First-principles data

La2V2O7 (space group Fd-3m, #227) by PET-OMat-S (machine-learned potential) → B0 168 GPa
MgScAlO4 (space group R3m) by PBE0 → calculated band gap 6.6 eV
MnCo6Pt (space group P4/mmm, #123), +2% uniaxial strain along [110] by PET-OMat-S (machine-learned potential) → strain energy 2.946 meV atom⁻¹, uniaxial stress (+ tensile, − compressive) 3.871 GPa
Mg3P2 (space group P-3m1, #164) by PET-MAD-S 1.6 (machine-learned potential) → formation enthalpy -0.8 eV per atom [experiment: Mg3P2 (Ia-3): formation enthalpy = -464.6 kJ/mol (298 K, relative to white phosphorus)]
ordered Sn0.125Si0.875 (space group P-43m, #215) by r2SCAN meta-GGA → cell volume per atom 22 Å³ per atom
SnWO5 (space group Cm, #8), at 2.5 GPa by PET-OMat-S (machine-learned potential) → cell volume per atom 13 Å³ per atom
SnSi3O8 (space group C2/m), +2% biaxial strain in the (010) plane by DFT (PBEsol) → longest O bond length in the first coordination shell 2.003 Å, out-of-plane strain normal to (010) -1.085 %
GeSb2SeTe3, nanosheet, -1% uniaxial strain along a shortest lattice vector by DFT (PBEsol) → ⟨dNN⟩ 2.906 Å, geometric thickness (center to center of the outermost atoms) 10.67 Å, distance from tellurium to the closest atom in its first coordination shell 2.772 Å, longest Te bond length in the first coordination shell 3.171 Å, resulting in-plane strain in the transverse direction 0.233 %
TiMoN2 (space group P63/mmc, #194), +2% biaxial strain in the (0001) plane by DFT-LDA → density of states N(E) averaged over approximately EF ± 0.2 eV 0.459 states/eV per atom, strain energy 16.15 meV atom⁻¹, average in-plane normal stress (+ tensile, − compressive) 13.17 GPa
ordered Cd0.5Zn0.5S0.5Se0.5 (space group P3m1, #156), at 6 GPa by DFT-LDA → cell volume per atom 21 Å³ per atom
Ag2CuSn (space group Pm, #6) by DFT (PBE) → cell volume per atom 18 Å³ per atom
Na2PdAgF6 (space group Fm-3m, #225) by vdW-DF-cx → formation enthalpy -1.9 eV per atom
Sc2BiNiO6 (space group R3, #146) by MACE-MPA-0 (machine-learned potential) → softest optical mode frequency at q = 0 (negative if unstable) 128.9 cm⁻¹
Ca2ZrHfO6 (space group R3m) by MACE-MPA-0 (machine-learned potential) (remark: without LO-TO splitting) → ω_max(Γ) 816 cm⁻¹
Al4C2Si (space group R3m, #160) by PET-MAD-S 1.6 (machine-learned potential) (remark: without LO-TO splitting) → ω_max(Γ) 827 cm⁻¹
AlBN2 (space group C2/m, #12) by DFT-LDA → calculated band gap 3.1 eV
LaYH6O6 (space group P-6, #174) by MACE-MPA-0 (machine-learned potential) (remark: doubtful: the cell is unstable against strain in DFT) → elastic constant C44 2.27 GPa, ν_VRH 0.417
ordered Sn0.5Ge0.5Se0.5Te0.5 (space group R3m, #160), -1% biaxial strain in the (11-20) plane by PBE0@PBE → calculated minimum direct energy gap 0.990 eV
TiSnSSe3, nanosheet, +1% uniaxial strain along a shortest lattice vector by DFT (PBE) → resulting in-plane strain in the transverse direction -0.241 %
YAl3N4 (space group Cmmm) by DFT (PBE) → cell volume per atom 10 Å³ per atom
Al4PAs2Sb (space group R3m) by DFT (PBEsol) → average electron effective mass 0.33 m0
Na2SnPbI6 (space group P4/m) by DFT (PBE) → hole effective mass mh* harmonically averaged over directions 0.172 m0
TiSi (space group Cmmm, #65) by AM05 (remark: without LO-TO splitting) → ω_max(Γ) 374 cm⁻¹
Na2MnNiO4 (space group I-4m2), -1.6% biaxial strain in the (100) plane by DFT (PBEsol) → calculated band gap 0.0 eV
Li2Pb5 (space group P4/mbm) by PET-OMAD-S (machine-learned potential) → formation enthalpy -0.1 eV per atom
B1-MoN by r2SCAN meta-GGA → density of states N(E) averaged over approximately EF ± 0.2 eV 0.840 states/eV per atom, Fermi velocity averaged over the Fermi surface 5.959 10⁵ m/s
SrZrZn4Sb4 (space group P2/m, #10), +3% biaxial strain in the (001) plane, other dimensions held by PET-OMat-S (machine-learned potential) → strain energy 13.99 meV atom⁻¹, average in-plane normal stress (+ tensile, − compressive) 2.761 GPa
HfNb7N8 (space group Cmmm) by r2SCAN meta-GGA → formation enthalpy -1.3 eV per atom
YScAl2O6 (space group P-3m1) by SevenNet-0 (machine-learned potential) → cell volume per atom 11 Å³ per atom
MgI2 (space group P63/mmc, #194) by PBEsol+D3(BJ) → cell volume per atom 38 Å³ per atom [experiment: MgI2 (P-3m1): volume = 34.18 Å³/atom (150 K, diffraction)]
TiPtSe4 (space group P-3m1) by DFT (PBE) → calculated band gap 0.0 eV
InAlO3 (space group R-3c, #167) by r2SCAN+D4 → hole effective mass mh* harmonically averaged over directions 6.055 m0